According to HSEsol, Ca$_2$CdAs$_2$ (space group #36) has a calculated E$_g$ (direct) of 1.58 eV, a D$_{calc}$ of 4.58 g/cm³ and an energy relative to competing phases of -51 meV per atom. In experiments on it, the band gap is 1.0 eV (UV/vis absorption).

At the r2SCAN+U level, BiMnF$_8$ (space group #65) shows a V/N of 13 Å³/atom.

At the r2SCAN+rVV10 level, UAsP (space group #129) shows a D$_{calc}$ of 9.36 g/cm³, an energy relative to competing phases of -51 meV per atom, a cohesion energy of 5.16 eV/atom and a D(E$_F$) of 0.42 per eV per atom.

According to r²SCAN, LiFe$_6$PdN$_2$ (space group #131) has a V/N of 11 Å³/atom.